First-principles data

Within rev-vdW-DF2, SnSb2Te4 (R-3m) is found to have a volume of 32.6 Å³ per atom. As measured, SnSb2Te4 (R-3m) has a volume of 31.94 Å³/atom (diffraction).
Neutral N_i in Cu (Fm-3m) (27-atom supercell, referenced to the pure elements) was studied in PW91 (remark: doubtful: it includes the strain energy of another functional's geometry), where its defect formation energy equals 2.25 eV.
Sc2GaAlO6 (R3) was studied in MACE-MPA-0 (machine-learned potential), where its elastic constant C44 equals 83.14 GPa, its highest zone-centre vibration of the computed cell equals 654.9 cm⁻¹ and its energy of mixing from Sc3AlO6 and Ga3AlO6 in the R3 structure equals 6.411 meV/atom.
PtSeTe (P3m1) was studied in PBE, where its density of states within about 0.2 eV of the Fermi level equals 0.327 states/eV per atom and its mean Fermi velocity equals 4.839 10⁵ m/s.
Within SevenNet-l3i5 (machine-learned potential), neutral Mg_Na in NaMgBO3 (C2/c) (36-atom supercell, referenced to the pure elements) is found to have a defect formation energy of 0.64 eV.
Sc2TaNbO8 (P2) was studied in r2SCAN (remark: doubtful: it includes the strain energy of another functional's geometry), where its energy of mixing from ScTaO4 and ScNbO4 in the P2/c structure equals 0.004 meV/atom.
A (0001) thin film of Pb (thickness ≈ 12 Å, Li substituted for the outermost Pb) was studied in PBE, where its mean distance to the nearest neighbour equals 3.067 Å, its height between the outermost atoms equals 7.383 Å and its distance from a replaced site to the nearest atom of the rest of the film equals 3.067 Å.
Within PBE, a (0001) film of La (about 9 Å thick, with Ca for the outermost La) is found to have a work function of 2.84 eV.